Calculated properties

Q: What does GAM give for Pt2NiSi2 (P3m1)?
A: The density of states within about 0.2 eV of the Fermi level is 0.671 states/eV per atom.

Task: estimate the HSE result for Ti4InC2O (#187).
Answer: density of states within about 0.2 eV of the Fermi level 0.278 states/eV per atom, shear modulus (Hill average) 132.9 GPa, Young's modulus (Hill average) 320.3 GPa, elastic constant C11 389.0 GPa, elastic constant C12 80.97 GPa and elastic constant C13 82.38 GPa

Q: What does MS-B86bl give for Pd2PtC2 (#5) (-4.5% biaxial strain in the (010) plane)?
A: The density of states within about 0.2 eV of the Fermi level is 0.392 states/eV per atom.

Task: estimate the MS2 result for Hf4WN4 (I4/m).
Answer: density of states within about 0.2 eV of the Fermi level 0.174 states/eV per atom

Q: What does BEEF-vdW give for NiAs-type IrSn?
A: The density of states within about 0.2 eV of the Fermi level is 0.412 states/eV per atom and the mean Fermi velocity is 7.378 10⁵ m/s.

Task: estimate the vdW-DF3-opt1 result for La3Zn2Ga4 (#12).
Answer: density of states within about 0.2 eV of the Fermi level 0.639 states/eV per atom

Task: estimate the PBEsol+SOC result for Sc2AlCo3 (#166).
Answer: density of states within about 0.2 eV of the Fermi level 1.180 states/eV per atom

Task: estimate the rSCAN result for MgZrCo2 (#225) (+4.5% biaxial strain in the (110) plane).
Answer: density of states within about 0.2 eV of the Fermi level 0.364 states/eV per atom and mean Fermi velocity 3.168 10⁵ m/s

Q: What does MS-B86bl give for Al5N3As2 (#139)?
A: The density of states within about 0.2 eV of the Fermi level is 0.132 states/eV per atom.

Task: estimate the MGGAC result for Mn4GaZn (#65) (on the lattice of Mn4GaAl).
Answer: density of states within about 0.2 eV of the Fermi level 0.983 states/eV per atom

Task: estimate the GGA-PBEsol result for Cs2KTiF6 (Fm-3m) (-2.25% biaxial strain in the (111) plane, other dimensions held) (remark: doubtful: the cells may be in different spin or electronic states, so their differences needn't come from the stated change).
Answer: density of states within about 0.2 eV of the Fermi level 0.726 states/eV per atom and energy relative to the unstrained cell 5.538 meV/atom

Task: estimate the HSE result for Tb3ZrAs4 (#65).
Answer: density of states within about 0.2 eV of the Fermi level 0.217 states/eV per atom, spin polarisation near the Fermi level 1.01 % and largest spin moment on one atom 6.040 μB

Q: What does DFT-LDA give for YSc2Ga2N5 (I4/mmm) (on the lattice of YSc2In2N5)?
A: The density of states within about 0.2 eV of the Fermi level is 0.064 states/eV per atom.

Q: What does r²SCAN+SOC give for AgPd2Zn (#225) (started as I4/mmm)?
A: The density of states within about 0.2 eV of the Fermi level is 0.192 states/eV per atom, the mean Fermi velocity is 9.427 10⁵ m/s and the energy relative to the Fm-3m structure is 0.11 meV/atom.

Task: estimate the GGA-PBEsol result for CrB-type scandium monosilicide (at 2 GPa).
Answer: density of states within about 0.2 eV of the Fermi level 0.516 states/eV per atom and mean Fermi velocity 4.318 10⁵ m/s

Q: What does HSE12 give for TiAgZn2 (#225)?
A: The density of states within about 0.2 eV of the Fermi level is 0.460 states/eV per atom, the mean Fermi velocity is 4.724 10⁵ m/s, the shear modulus (Hill average) is 41.86 GPa, the Young's modulus (Hill average) is 111.6 GPa, the elastic constant C11 is 139.3 GPa and the elastic constant C12 is 97.57 GPa.

Q: What does GGA-PBEsol give for Sc3As2Se (#164)?
A: The density of states within about 0.2 eV of the Fermi level is 0.284 states/eV per atom.

Q: What does v2-sregTM give for 1T-zirconium ditelluride (-1% uniaxial strain along [11-20])?
A: The density of states within about 0.2 eV of the Fermi level is 0.281 states/eV per atom and the mean Fermi velocity is 4.163 10⁵ m/s.

Task: estimate the mBEEF result for V2MnRu3 (#123) (remark: not the ground state).
Answer: density of states within about 0.2 eV of the Fermi level 0.552 states/eV per atom, spin polarisation near the Fermi level 43.09 % and largest spin moment on one atom 3.799 μB

Q: What does vdW-DF2 give for Y3NiZn2Al3 (#189)?
A: The density of states within about 0.2 eV of the Fermi level is 0.713 states/eV per atom.

Task: estimate the MS2 result for HfWNbC3 (P3m1) (on the lattice of TiWNbC3).
Answer: density of states within about 0.2 eV of the Fermi level 0.318 states/eV per atom

Q: What does DFT-LDA give for Nb6MnMg (#200) (on the lattice of Nb6MnAl) (remark: doubtful)?
A: The density of states within about 0.2 eV of the Fermi level is 0.662 states/eV per atom.

Q: What does SCAN+rVV10 give for Pd3Ge (#225)?
A: The density of states within about 0.2 eV of the Fermi level is 0.436 states/eV per atom and the mean Fermi velocity is 7.838 10⁵ m/s.

Q: What does TPSS give for Ca2Rh3Pt (#166) (at 2.5 GPa)?
A: The density of states within about 0.2 eV of the Fermi level is 0.761 states/eV per atom.

Task: estimate the HSE result for SnMoS2Se2 (Pm) (at 4 GPa).
Answer: density of states within about 0.2 eV of the Fermi level 0.204 states/eV per atom

Q: What does GGA-PBEsol give for UFe2Ge2 (#139) (+2% uniaxial strain along [001]) (remark: doubtful)?
A: The density of states within about 0.2 eV of the Fermi level is 1.409 states/eV per atom, the largest spin moment on one atom is 1.464 μB and the energy relative to the unstrained cell is 3.721 meV/atom.

Q: What does GGA-PBEsol give for La2Au2CuPt3 (#8) (+2.4% biaxial strain in the (001) plane) (remark: doubtful)?
A: The density of states within about 0.2 eV of the Fermi level is 0.366 states/eV per atom.

Q: What does TM give for Fe2B (diiron boride) (#140) (+2.4% biaxial strain in the (001) plane, other dimensions held)?
A: The density of states within about 0.2 eV of the Fermi level is 0.626 states/eV per atom, the spin polarisation near the Fermi level is -13.99 % and the largest spin moment on one atom is 2.084 μB.
As measured, unstrained Fe2B (tetragonal CuAl2-type, I4/mcm) has an ordered moment of 1.9 μB (for Fe).

Q: What does GGA-PBEsol give for AgCu5Sn2 (#25)?
A: The density of states within about 0.2 eV of the Fermi level is 0.253 states/eV per atom.

Task: estimate the DFT-LDA result for half-Heusler ErNiSb (F-43m).
Answer: density of states within about 0.2 eV of the Fermi level 3.549 states/eV per atom, mean Fermi velocity 0.482 10⁵ m/s, spin polarisation near the Fermi level -93.20 % and largest spin moment on one atom 2.583 μB

Q: What does r²SCAN give for hcp copper (+4.5% biaxial strain in the (0001) plane, other dimensions held)?
A: The density of states within about 0.2 eV of the Fermi level is 0.317 states/eV per atom, the mean Fermi velocity is 10.00 10⁵ m/s, the energy relative to the unstrained cell is 45.98 meV/atom and the mean in-plane stress, positive in tension is 12.88 GPa.

Q: What does WC give for Mn2PtPdNi4 (Pmm2)?
A: The density of states within about 0.2 eV of the Fermi level is 0.953 states/eV per atom, the spin polarisation near the Fermi level is 2.23 % and the largest spin moment on one atom is 3.416 μB.